crystal; space group; case; functional; remark; result; experimental value
MoReS₈W₂; P6̄m2, #187; -; GFN1-xTB (tight binding); doubtful: it relaxed to a cell whose proportions differ from the given one's by over 8%; volume 17 Å3/atom; -
GaInO₆Y₂; R3, #146; at 12 GPa; PBEsol; -; theoretical minimum direct energy gap 3.239 eV; -
TiSi (titanium monosilicide); Cmmm, #65; -; optB88-vdW; -; density of states within about 0.2 eV of the Fermi energy 0.595 states/eV per atom; -
AlCu₂Mo; F4̄3m, #216; -; PBEsol; -; "density of states within about 0.2 eV of the Fermi energy 0.915 states/eV per atom; Fermi-surface average of vF 2.581 10⁵ m/s; degree of spin polarisation around EF 14.80 %; largest on-site spin moment 0.829 μB"; -
GeN₈Si₂Sn₃; Pm, #6; biaxially strained by -1% in the (001) plane; PET-MAD-S 1.6 (machine-learned potential); -; volume 14 Å3/atom; -
CoCuPt; P3m1, #156; -; WC; -; theoretical electronic band gap 0.0 eV; -
CuNaSn; P6₃/mmc, #194; -; PBE; -; density of states within about 0.2 eV of the Fermi energy 0.374 states/eV per atom; -
C (carbon); -; 2D sheet, in-plane uniaxial ε = +1%, ⊥ shortest lattice translation, other dimensions kept constant; PW91; doubtful: the k-mesh, or the interpolation on it, may be too coarse; "E_strain 2.131 meV/atom; in-plane uniaxial stress (+ tensile, − compressive) 2.904 N/m"; -
AlCd; R3̄m, #166; -; PET-MAD-S 1.6 (machine-learned potential); -; ΘD (elastic) 235.6 K; -
wurtzite indium phosphide; P6₃mc, #186; -; GW (G0W0 from PBE); -; theoretical minimum direct energy gap 1.268 eV; InP (P63mc): band gap 1.42 eV (nanostructure, 300 K, photoluminescence)
HfSn3O8; P-4m2; -; r2SCAN; -; volume 11 Å3/atom; -
MoN₂W; P6̄, #174; -; SevenNet-l3i5 (machine-learned potential); without LO-TO splitting; highest optical phonon frequency at Γ 685 cm^-1; -
GeSi3; Pmn21; -; PBE; -; minimum optical phonon frequency ω_min at the Γ point (imaginary modes negative) 98.73 cm^-1; -
body-centered cubic nickel; -; -; MACE-MPA-0 (machine-learned potential); -; volume 11 Å3/atom; Ni (Fm-3m): volume 10.94 Å³/atom (diffraction)
VMo2N3; P-6m2; -; PBEsol; -; volume 9 Å3/atom; -
marcasite-type ruthenium diarsenide; Pnnm, #58; -; SevenNet-l3i5+D3(BJ) (machine-learned potential); -; minimum optical phonon frequency ω_min at the Γ point (imaginary modes negative) 82.03 cm^-1; -